Simulation summary

r2SCAN+rVV10 predicts that Zr3Te2Cl6 in P-3m1 (non-spin-polarized) has a cell volume per atom of 27.8 Å³/atom.
DFT-HSE06 predicts that Cu2CdSiS4 in Pc has a cell volume per atom of 19.6 Å³/atom. In experiments on Cu2CdSiS4 (Pmn21), the volume is 19.24 Å³/atom (diffraction).